First-principles data

Calculations on trigonal W3SnS4Te4 in P3m1 with PBE+D3(BJ) yield a calculated bandgap of 0.00 eV. With PET-OMat-S (machine-learned potential), we obtain for trigonal Rb2PdC2 in P-3m1 a volume per atom of 27.4 Å³ per atom. In the lab, it shows a volume of 26.30 Å³/atom (diffraction). With PET-MAD-S 1.6 (machine-learned potential), we obtain for RuO2 in P42/mnm (remark: without LO-TO splitting) a highest optical phonon frequency at Γ of 698 1/cm. As measured, it has a highest zone-centre phonon of 716 cm⁻¹ (rutile, single crystal, B2g, highest of Raman-active modes only, Raman scattering). With PET-OMAD-S (machine-learned potential), we obtain for trigonal AgLiClBr in P3m1 (ε_biax = +2% in the (10-10) plane) a volume per atom of 24.9 Å³ per atom. Calculations on trigonal HfPt2Se6 in P-3m1 (uniaxial [1-100] strain of +1%, laterally clamped) with rSCAN yield a density of states within about 0.2 eV of the Fermi energy of 0.102 states/eV per atom. With HSE06@PBE, we obtain for tetragonal Cs2GeSnCl6 in P4/mmm a calculated direct band gap of 0.777 eV. With r2SCAN, we obtain for tetragonal NaGaTe2 in I4/mcm (pressure: 1 GPa) a calculated direct band gap of 0.627 eV. With rSCAN, we obtain for trigonal Hf2SnO6 in P-3m1 a calculated bandgap of 3.19 eV. With PBE+U, we obtain for orthorhombic RbMnZrF7 in Cmcm a lattice constant a of 6.753 Å, a b of 11.17 Å and a unit-cell edge length c of 8.399 Å. With PBE+U, we obtain for orthorhombic KMn3TaO9 in Pmn21 a volume per atom of 12.6 Å³ per atom. Calculations on hexagonal Be5Sc in P6/mmm (ε_biax = -1.5% in the (0001) plane) with PET-MAD-S 1.6 (machine-learned potential) yield a volume per atom of 10.1 Å³ per atom. Calculations on tetragonal InYAl2N4 in P-42m with PBEsol yield a static ε_r of 11.1. With GW (G₀W₀@PBE), we obtain for trigonal LaScTe3 in P3m1 a calculated direct band gap of 2.223 eV. With MACE-MPA-0 (machine-learned potential), we obtain for orthorhombic SrSnZr2O6 in Pmm2 a volume per atom of 15.0 Å³ per atom. Calculations on ilmenite-type NaNbO3 in R-3 with PBE yield a structural energy difference relative to the R3c form of -12.03 meV per atom. Calculations on orthorhombic CrV3O6F2 in Amm2 with PBE+U yield an enthalpy of formation of -2.62 eV atom⁻¹. Calculations on trigonal GaBP2 in P3m1 with PW91 yield a directional harmonic mean hole mass ⟨1/m_h*⟩⁻¹ of 0.319 m₀, a shear modulus (VRH average) of 75.11 GPa, a Hill-averaged Young's modulus of 181.5 GPa, a C11 of 197.8 GPa and a C12 of 48.78 GPa. With PBEsol, we obtain for tetragonal SrCaPbTiO6 in I-4 (ε_biax = -1.5% in the (001) plane) a lattice constant a of 5.506 Å, a unit-cell edge length c of 8.253 Å, a mass density of 6.356 g cm⁻³, a ⟨d_NN⟩ of 2.069 Å, a shortest bond length from Ti to its first coordination sphere of 1.931 Å and a longest Ti bond length in the first coordination shell of 1.967 Å. Calculations on rhombohedral NaInS2 in R-3m (ε_biax = +1% in the (0001) plane) with PBEsol yield a lattice constant a of 3.838 Å, a unit-cell edge length c of 19.75 Å, a mass density of 3.992 g cm⁻³, a ⟨d_NN⟩ of 2.705 Å, a shortest bond length from In to its first coordination sphere of 2.645 Å and a longest In bond length in the first coordination shell of 2.645 Å. In experiments on unstrained NaInS2 (α-NaFeO2 type, R-3m), a = 3.803, c = 19.89 Å (X-ray diffraction). Calculations on rhombohedral Ca4Au2PbBi in R-3m with PBEsol (remark: doubtful) yield a density of states within about 0.2 eV of the Fermi energy of 0.333 states/eV per atom. With PBEsol, we obtain for orthorhombic CdInGaTe4 in P222 an enthalpy of formation of -0.31 eV atom⁻¹. Calculations on hexagonal WMoS2Te2 in P-6m2 with rVV10 yield a shear modulus (VRH average) of 29.90 GPa, a Hill-averaged Young's modulus of 74.72 GPa, a C11 of 153.7 GPa, a C12 of 50.43 GPa, a C13 of 13.66 GPa and a C33 of 54.99 GPa. Calculations on CaAl2HfO6 in P4/mmm (on the lattice of SrAl2HfO6) with r2SCAN yield a calculated direct band gap of 3.299 eV. With rVV10, we obtain for orthorhombic RuCoNi2Al4 in Pmmm (remark: doubtful: it includes the strain energy of another functional's geometry) an enthalpy of formation of -0.64 eV atom⁻¹.